When 1T-HfSe2 (space group #164) is calculated with GW (G0W0@LDA), the computed band gap is 0.77 eV. Measurements on HfSe2 (P-3m1) find a band gap of 1.13 eV.

We ran GGA-PBE on ordered Si0.25Ge0.75O2 (space group #5) (biaxially strained by -1.6% in the (010) plane) and found that its hole mass (harmonic mean over directions) is 2.849 m_e, its energy relative to the unstrained cell is 1.413 meV/atom and its mean in-plane stress, positive in tension is -0.749 GPa.

When In3P2As (space group P3m1) is calculated with DFT-LDA, the bulk modulus is 67 GPa.

When TaMn3Zn4 (space group #65) (biaxially strained by +1.5% in the (100) plane) is calculated with GGA-PBE, the density of states within about 0.2 eV of the Fermi level is 0.608 states/eV per atom, the spin polarisation near the Fermi level is -17.19 % and the largest spin moment on one atom is 2.932 μB.

We ran GGA-PBEsol on Sr2ZrTiO6 (space group #38) and found that its density is 5.194 g/cm³, its mean distance to the nearest neighbour is 2.064 Å, its lattice constant a is 7.943 Å, its lattice constant b is 5.719 Å, its lattice constant c is 5.775 Å and its mean distance from the Sr site to its 12 nearest neighbours is 2.859 Å.

We ran r2SCAN meta-GGA on K2PbSiO4 (space group #47) (remark: doubtful: it includes the strain energy of another functional's geometry) and found that its energy of formation is -1.40 eV per atom.

We ran DFT-LDA on LuBiTi2O6 (space group #123) and found that its density of states within about 0.2 eV of the Fermi level is 0.592 states/eV per atom.

We ran GGA-PBEsol on SiO2 (space group #1) (biaxially strained by +0.5% in the (001) plane) and found that its lattice constant a is 4.974 Å, its lattice constant b is 7.167 Å, its lattice constant c is 7.104 Å, its density is 1.905 g/cm³, its mean distance to the nearest neighbour is 1.631 Å and its shortest distance from Si to its first shell of neighbours is 1.620 Å. In experiments on unstrained SiO2 (α-tridymite, triclinic (pseudo-orthorhombic), P1), the density is 2.281 g/cm³.

We ran SevenNet-0 (machine-learned potential) on MnCoAs4 (space group #10) and found that its energy of formation is -0.33 eV per atom.

We ran r2SCAN meta-GGA on a two-dimensional structure of WVS2Te2 and found that its computed band gap is 0.00 eV.

When CuPt-ordered GaP0.5As0.5 is calculated with WC, the volume is 21.8 Å³ per atom.

When GeSe (space group #194) is calculated with rev-vdW-DF2, the volume is 22.9 Å³ per atom. As measured, GeSe (Pnma) has a volume of 22.57 Å³/atom (diffraction).

When InSc4AlSb6 (space group #8) (cell parameters taken from InGa4AlSb6) is calculated with GGA-PBE, the mean distance to the nearest neighbour is 2.956 Å and the mean distance from the Sc site to its 4 nearest neighbours is 3.016 Å.

When cubic CaTiO3 (space group Pm-3m) (at 2.5 GPa) is calculated with GGA-PBEsol, the bulk modulus is 200 GPa. Measurements on CaTiO3 (Pnma) find a bulk modulus of 171 GPa (high-pressure diffraction).

We ran GGA-PBEsol on Ba2HfPbO6 (space group #123) and found that its computed band gap is 0.46 eV.

We ran MACE-MPA-0 (machine-learned potential) on ScAl5N6 (space group #156) and found that its lowest optical phonon at the zone centre (negative if imaginary) is 53.51 cm⁻¹.